Calculated properties

BaBrF [#216], pressurized to 4 GPa
functional: LDA
mean atomic volume: 26 Å³/atom
expt.: BaBrF (P4/nmm) at ambient pressure: volume = 25.20 Å³/atom (diffraction)

InS, freestanding sheet, uniaxially strained in-plane by +0.8%, normal to a shortest lattice vector
functional: GGA-PBE
mean NN distance: 2.548 Å
vertical height h between the lowest and highest atoms: 5.168 Å
minimum first-shell coordination distance d_min of S: 2.548 Å
longest S bond length in the first coordination shell: 2.552 Å
transverse in-plane strain ε_trans: -0.222 %

Nb2VN3 [P-6m2]
functional: r²SCAN
density of states within about 0.4 eV of the Fermi energy: 0.171 states/eV per atom

W6MoN7 [P-6m2]
functional: optB86b-vdW
density of states within about 0.4 eV of the Fermi energy: 0.516 states/eV per atom

NiSi2 [#225]
functional: WC
density of states within about 0.2 eV of the Fermi energy: 0.305 states/eV per atom
avg. Fermi velocity vF: 6.832 10⁵ m/s

NbO6Zr2 [#164], +3.6% (0001) biaxial strain, out-of-plane dimension fixed
functional: GGA-PBEsol
remark: doubtful: the average over energy may be far from the value at the Fermi level itself, and can even change the other way
density of states within about 0.2 eV of the Fermi energy: 0.720 states/eV per atom

AlN2P [#156]
functional: PBE+D3(BJ)
mean atomic volume: 13 Å³/atom

CoNiSn2 [#58]
functional: r²SCAN
remark: doubtful: it includes the strain energy of another functional's geometry
E_f: -0.1 eV/atom

Cd2GaTb [#225]
functional: MACE-MPA-0 (machine-learned potential)
elastic constant C11: 40.68 GPa
elastic constant C12: 50.83 GPa
elastic constant C44: 17.80 GPa

Bi2GeTe4, freestanding sheet
functional: GGA-PBEsol
valence band maximum below the vacuum level: 5.2 eV

BrCuILi [#160]
functional: PET-MAD-S 1.6 (machine-learned potential)
remark: without LO-TO splitting
maximum zone-center phonon frequency (no LO-TO splitting): 348 cm⁻¹

CoNi6Pt [#123]
functional: GGA-PBEsol
magnetization M: 0.8 μ_B/atom

CoCuMg14O16 [#123], under biaxial strain of -3% in the (001) plane
functional: GGA-PBE
largest on-site spin moment: 0.609 μB

O6Pb2TiZr [#99], uniaxially strained by +1% along [110], zero transverse strain
functional: GGA-PBE
E_strain: 0.810 meV per atom
σ (uniaxial, tension positive): 1.996 GPa

Al3In5N8 [#1]
functional: GGA-PBEsol
remark: doubtful: the cells may differ in a second way, such as a distortion that only some of them made, so their differences needn't come from the stated change
calculated VBM–CBM gap: 0.8 eV

MgO2Zn [#160], uniaxial strain ε = +1.2% along [11-20]
functional: LDA
E_strain: 0.613 meV per atom
σ (uniaxial, tension positive): 1.410 GPa

AsIn3PSb [#156]
functional: GGA-PBEsol
cell length a: 4.355 Å
c: 10.71 Å
calculated density: 5.402 g/cm3
mean NN distance: 2.626 Å

AuAg2Sb2 [Aea2]
functional: r²SCAN
density of states within about 0.2 eV of the Fermi energy: 0.269 states/eV per atom

Co3GeS2Sn [#166], under biaxial strain of -1.5% in the (0001) plane
functional: LDA
remark: doubtful: the smearing may have much effect on the result
largest on-site spin moment: 0.000 μB

NbS3TeW [#6], under biaxial strain of +1% in the (001) plane
functional: optB88-vdW
remark: doubtful
density of states within about 0.4 eV of the Fermi energy: 0.475 states/eV per atom

CSi5 [#156]
functional: PET-OMAD-S (machine-learned potential)
E_f: 0.2 eV/atom

antifluorite Mg2Sn
functional: AM05
remark: doubtful
density of states within about 0.2 eV of the Fermi energy: 0.091 states/eV per atom

Sr2FeVO6 [P4/mmm], at 16 GPa
functional: LDA
calculated VBM–CBM gap: 0.0 eV

N3NbTi2 [#164]
functional: GGA-PBE
mean atomic volume: 10 Å³/atom

NaKNiF4 [I4mm], +2.4% biaxial strain in the (001) plane
functional: GGA-PBEsol
largest on-site spin moment: 1.694 μB
E_strain: 4.781 meV per atom
average in-plane normal stress (+ tensile, − compressive): 2.588 GPa

HfN4Si2 [#6], uniaxial strain ε = -2% along [010]
functional: GFN1-xTB (tight binding)
mean atomic volume: 12 Å³/atom

Cd4S3Se [#12]
functional: PET-OMAD-S (machine-learned potential)
mean atomic volume: 20 Å³/atom

BaO12P4Sr [#10]
functional: HSE06@PBE
calculated direct band gap: 7.116 eV

sinoite (N2OSi2), uniaxially strained by +2% along [001], zero transverse strain
functional: GGA-PBEsol
mean NN distance: 1.675 Å
minimum first-shell coordination distance d_min of O: 1.634 Å
longest O bond length in the first coordination shell: 1.634 Å

GeO8SiSn2 [#5], under biaxial strain of -1% in the (001) plane
functional: GGA-PBE
average electron effective mass: 0.48 m_0

Fe4Co3Pd [Cmmm]
functional: WC
calculated VBM–CBM gap: 0.0 eV

Sn4SSeTe2 [Pm], on the lattice of Ge4SSeTe2
functional: rev-vdW-DF2
mean NN distance: 2.782 Å
mean bond length between the Sn site and its 3 nearest neighbours: 2.819 Å